DFT results

compound	symmetry	case	expt.	theory	result
orthorhombic ordered NiGe0.5Si0.5	Pmm2	+2.4% [100] uniaxial strain	-	PET-OMat-S (machine-learned potential)	total energy per atom referenced to zero strain 0.458 meV atom⁻¹; tension-positive uniaxial stress 0.626 GPa
Al3PAs2	P3m1	at 4 GPa	-	PBE0	calculated E_g^dir 3.898 eV
trigonal Zr3S2Se4	P-3m1	-	-	rev-vdW-DF2	mean atomic volume 24.2 Å3/atom
trigonal W3PtS2Se6	P3m1	[1-100]–[0001] shear strain: +2.25%	-	r²SCAN	density of states within about 0.4 eV of the Fermi energy 0.216 states/eV per atom
C15 TaV2	Fd-3m	ε_biax = -3% in the (001) plane	-	SevenNet-0 (machine-learned potential)	total energy per atom referenced to zero strain 19.64 meV atom⁻¹; ⟨σ_∥⟩ (tension positive) -6.796 GPa
Pt2ZnSe3	P-3m1	-	-	PBE	density of states within about 0.4 eV of the Fermi energy 0.141 states/eV per atom
cubic magnesium phosphide	Pn-3m	ε_biax = +1.5% in the (111) plane	unstrained Mg3P2 (Pn-3m): volume = 20.75 Å³/atom (diffraction)	SevenNet-0 (machine-learned potential)	mean atomic volume 22.6 Å3/atom
Li2CuAs	Fm-3m	on the lattice of Li2NaAs	-	PBE+D4	density of states within about 0.2 eV of the Fermi energy 0.360 states/eV per atom; ⟨v_F⟩ 5.213 10⁵ m/s